Computed values

We ran MS-PBEl on a Ga atom occupying an Al lattice site in V$_{2}$Ir$_{3}$Al [P4/mmm] (substituted fraction x = 1/4) and found that its DOS within ~0.4 eV of E$_{F}$ is 0.745 states/eV per atom.
When a N atom occupying a H lattice site in perovskite LiNiH$_{3}$ (substituted fraction x = 1/24) is calculated with PBEsol+SOC, the DOS within ~0.4 eV of E$_{F}$ is 0.181 states/eV per atom, the total spin moment per cell is 1.661 μB, the maximum spin magnetic moment on a single atom is 0.551 μB and the maximum absolute site-resolved orbital moment m$_{orb}$ is 0.014 μB.
We ran r2SCAN on AuCu$_{2}$Sn$_{3}$ [P$\bar{3}$m1] and found that its unit-cell edge length a is 4.213 Å and its c-axis lattice parameter is 15.59 Å.
We ran PBEsol on a neutral Br vacancy defect in Na$_{4}$BrI$_{3}$ [Pm$\bar{3}$m] (32-atom simulation cell, with respect to the elemental phases) and found that its formation enthalpy is 4.03 eV.
We ran r2SCAN on a neutral Pt-on-Ga antisite (site 2 of 3) in Sr2Rh3PtGa4 [P-4m2] (30-atom cell) and found that its avg. 1NN radial relaxation around the defect (+ outward, − inward) is 0.115 Å and its maximum host-atom displacement is 0.118 Å.
We ran HSE06 on a Fe atom occupying a Mn lattice site in cubic perovskite cesium manganese chloride (substituted fraction x = 1/8) (remark: doubtful) and found that its calculated largest energy gap near the Fermi level is 3.951 eV.
We ran MVS on a (11$\bar{2}$0)-oriented film of Zr$_{3}$O (≈11-Å-thick layer) and found that its DOS within ~0.2 eV of E$_{F}$ is 0.747 states/eV per atom.
When the (100) facet of WFe$_{2}$Ni [I$\bar{4}$m2] (slab thickness = 5.4 Å) is calculated with HSE06, the calculated energy band gap is 0.00 eV.
When the (11$\bar{2}$0) facet of K$_{4}$CdBi$_{2}$ [R$\bar{3}$m] (slab thickness = 9.1 Å) is calculated with LDA, the EA is 3.16 eV.
When the (100) surface of SrAuZnSi2 [I-4m2] (4.3 Å film) is calculated with N12 (remark: doubtful: it includes the strain energy of another functional's geometry), the surface formation energy is 1.00 J/m^2.
We ran r2SCAN on Mg$_{3}$Pd$_{3}$Ga$_{2}$ [Cmcm] and found that its ΔE$_{f}$ is -0.58 eV atom⁻¹.
When a neutral native Mg interstitial in Mg$_{2}$RhIn$_{3}$ [Pmma] (24-atom simulation cell, with respect to the elemental phases) is calculated with TM (remark: doubtful: it includes the strain energy of another functional's geometry), the formation enthalpy is 1.14 eV.
We ran LDA on a K atom occupying a Rb lattice site in RbH$_{3}$O$_{2}$ [Cmc2$_{1}$] (substituted fraction x = 1/6) and found that its calculated largest energy gap near the Fermi level is 4.055 eV and its calculated HOMO-LUMO gap is 4.055 eV.
We ran BEEF-vdW on the (010) facet of Ag$_{2}$Te$_{3}$S [Cc] (slab thickness = 18.1 Å) and found that its EA is 4.46 eV.
When a neutral S vacancy defect (next to 3 Ti) in HfTiS$_{4}$ [P2$_{1}$/m] (36 atoms per supercell) is calculated with HSE06+D3(BJ) (remark: doubtful: the moment doesn't fit the electron count, so bands are partly filled on this k-mesh), the calculated largest energy gap near the Fermi level is 0.691 eV, the calculated HOMO-LUMO gap is 0.000 eV, the total spin moment per cell is 0.733 μB and the maximum spin magnetic moment on a single atom is 0.604 μB.
We ran HSE06 on a Pd atom occupying a Rh lattice site (site 2 of 4) in Ca$_{3}$Rh$_{8}$In [R3m] (substituted fraction x = 1/32) and found that its DOS within ~0.4 eV of E$_{F}$ is 0.587 states/eV per atom.
We ran r2SCAN on CdHg$_{4}$Se$_{2}$S$_{3}$ [C2] (remark: doubtful) and found that its ΔE$_{f}$ is -0.32 eV atom⁻¹.
When Ba substituting for Ca (20-fold site) in Ca3PtNi8 [R-3m] (1 in 9) is calculated with SOGGA, the DOS within ~0.4 eV of E$_{F}$ is 1.123 states/eV per atom, the spin polarization P close to the Fermi level is -29.01 %, the total spin moment per cell is 7.44 μB and the maximum spin magnetic moment on a single atom is 0.382 μB.
When the (010) facet of AgIn$_{5}$ [Cmmm] (slab thickness = 13.1 Å) is calculated with r2SCAN, the surface formation energy is 0.35 J/m^2.
We ran r2SCAN on Rb$_{2}$PdF$_{2}$Cl$_{2}$ [Cmmm] and found that its calculated largest energy gap near the Fermi level is 2.220 eV and its calculated HOMO-LUMO gap is 1.879 eV.
When a Zr atom occupying a Nb lattice site in foordite (tin niobate) (25% Zr-doped) is calculated with HSE06, the calculated largest energy gap near the Fermi level is 1.192 eV, the calculated HOMO-LUMO gap is 0.877 eV, the total spin moment per cell is 1 μB and the maximum spin magnetic moment on a single atom is 0.163 μB. When undoped SnNb2O6 (C2/c) is measured, the band gap is 2.3 eV.
We ran MACE-MPA-0 (machine-learned potential) on MgIn$_{7}$La$_{4}$Pt$_{2}$Li$_{2}$ [P1] and found that its atomic volume is 24.3 Å^3/atom.
We ran B3PW91 on B-V2O5 [C2/c] and found that its calculated largest energy gap near the Fermi level is 3.089 eV and its calculated HOMO-LUMO gap is 3.089 eV. As measured, V2O5 (Pmmn) has a band gap of 2.06 eV (powder, diffuse reflectance).
We ran HSE03 on the (100) facet of HfTiB$_{4}$ [I$\bar{4}$m2] (slab thickness = 9.5 Å) and found that its work function φ is 4.62 eV.
We ran HSE06 on the (10$\bar{1}$1) facet of Pd$_{7}$Ag$_{6}$ [R$\bar{3}$m] (slab thickness = 8.8 Å) (remark: doubtful: it includes the strain energy of another functional's geometry) and found that its surface formation energy is 1.01 J/m^2.
We ran PET-OMAD-S (machine-learned potential) on V$_{4}$N [Pm$\bar{3}$m] and found that its arithmetic mean of the Voigt and Reuss shear moduli is 55.34 GPa, its modulus of elasticity (Hill average) is 153.7 GPa, its stiffness matrix element C11 is 313.2 GPa, its stiffness matrix element C12 is 188.6 GPa, its stiffness matrix element C44 is 51.14 GPa and its Hill-averaged Poisson ratio is 0.389.
When ScZn2 [P63/mmc] is calculated with LDA, the DOS within ~0.4 eV of E$_{F}$ is 0.889 states/eV per atom.
When the (101) facet of Zr$_{4}$Ru [I4/m] (slab thickness = 12.1 Å) is calculated with HSE06, the calculated energy band gap is 0.00 eV.
When a neutral Mn vacancy defect in Mn$_{6}$CN$_{2}$ [P$\bar{3}$1m] (27 atoms per supercell) is calculated with r2SCAN, the avg. 1NN radial relaxation around the defect (+ outward, − inward) is 0.055 Å and the maximum host-atom displacement is 0.099 Å.
When Ge2TeSSe2 [P21] is calculated with r2SCAN+D3(BJ), the directionally averaged hole effective mass (harmonic mean) is 0.847 m0.
When a 2D form of ThOI$_{2}$ [R3m] (1L nanosheet) is calculated with r2SCAN+D3(BJ)-ATM, the ΔE$_{f}$ is -2.64 eV atom⁻¹.
We ran HSE06 on a neutral I vacancy defect (next to 2 I and 1 Sr) in SrI$_{4}$ [P$\bar{1}$] (Sr-rich limit, 30-atom supercell) (remark: doubtful: it includes the strain energy of another functional's geometry) and found that its formation enthalpy is -0.24 eV.